PBE+D3(BJ) gives VSnSe4 in P-3m1 (+1.5% biaxial strain in the (0001) plane) a volume per atom of 23 Å3/atom.
PBE+D3 gives monoclinic InGaO3 in Cm (-1.5% uniaxial deformation along [010]) a volume per atom of 12 Å3/atom. Experimentally, unstrained InGaO3 (P63/mmc) has a volume of 11.42 Å³/atom (diffraction).
DFT-PBEsol predicts that monoclinic Ge3SiO8 in P2/m has a volume per atom of 9 Å3/atom.
DFT-PBE predicts that wurtzite AlSb in P6_3mc (under an applied pressure of 0.5 GPa) has a volume per atom of 30 Å3/atom. In the lab, AlSb (F-43m) at ambient pressure shows a volume of 28.86 Å³/atom (diffraction).
DFT-PBE gives ZrSi4CGe4 in Imm2 a volume per atom of 20 Å3/atom.
SevenNet-0 (machine-learned potential) gives rhombohedral CrZrCN in R3m (remark: not the ground state) a volume per atom of 11 Å3/atom.
DFT-r2SCAN gives tetragonal GaScN2 in P-4m2 a volume per atom of 13 Å3/atom.
WC gives tetragonal Cs2HgF4 in I4/mmm (biaxially strained by -1.5% in the (001) plane) a volume per atom of 22 Å3/atom.
PBE+D3(BJ) predicts that In3Ga5Te3Se5 in P3m1 (+0.8% biaxial strain in the (11-20) plane) has a volume per atom of 29 Å3/atom.
PW91 predicts that PbSiGeC in R3m has a volume per atom of 20 Å3/atom.
DFT-PBE predicts that orthorhombic TaAlB4 in Pmmm has a volume per atom of 9 Å3/atom.
PBE+D3(BJ) gives trigonal WVS3Se in P3m1 (biaxially strained by -0.8% in the (0001) plane) a volume per atom of 17 Å3/atom.